{"compound": "CoTi4N3", "space_group": "P63/mmc", "method": "DFT-r2SCAN", "remark": "the magnetic order is undecided", "maximum magnetic moment on an individual atom [μ_B]": 1.40, "μ_0M_s [T]": 0.00, "abs(P(EF)) [%]": 0.00, "energy by which FM order is favored over the best competing order [meV per magnetic atom]": -4}
{"compound": "X2-Y2SiO5", "space_group": "C2/c", "method": "Boltzmann equation in r2SCAN", "wave-like tunneling fraction of the lattice thermal conductivity at 300 K from the Boltzmann transport equation with r2SCAN [%]": 12.74, "lattice thermal conductivity anisotropy ratio κ_max/κ_min at 300 K (BTE, r2SCAN)": 1.10, "minimum over directions of the r2SCAN lattice thermal conductivity (LTC) at 300 K [W/m-K]": 3.60, "average relative linewidth ⟨Γ/ω⟩ at 300 K from the r2SCAN phonon Boltzmann equation [%]": 1.77, "average κL at 300 K (BTE, r2SCAN) [W/m-K]": 3.74, "experiment": "thermal conductivity 1.95 W/(m K) (polycrystal, 295 K, hot disk)"}
{"compound": "Zn3WO6", "space_group": "Pa-3", "system": "temperature: 300", "method": "Boltzmann equation in PET-OMat, on a structure that the potential relaxed and DFT didn't", "isotropic average of the lattice thermal conductivity κl at 300 K from MLP-based BTE calculations [W/m-K]": 2.26, "κph at 300 K along the most thermally conductive direction, from the BTE using a machine learning potential (MLP) [W/m-K]": 2.26, "Boltzmann-transport lattice thermal conductivity κl along the poorest-conducting direction at 300 K from a machine-learned force field [W/m-K]": 2.26, "κL,max/κL,min at 300 K (MLIP, BTE)": 1.00, "mean phonon thermal conductivity κph at 300 K for isotopically pure material (Boltzmann transport, machine-learned force field) [W/m-K]": 2.27, "average phonon linewidth-to-frequency ratio at 300 K from the Boltzmann transport equation with a machine-learned interatomic potential [%]": 4.65}
{"compound": "Sc5C2S3", "space_group": "R-3m", "system": "spin-orbit: if heavy", "method": "DFT-r2SCAN", "line resistivity at 8 nm linewidth and 300 K (square cross-section, r2SCAN with any spin-orbit coupling correction) [μΩ-cm]": 50.1}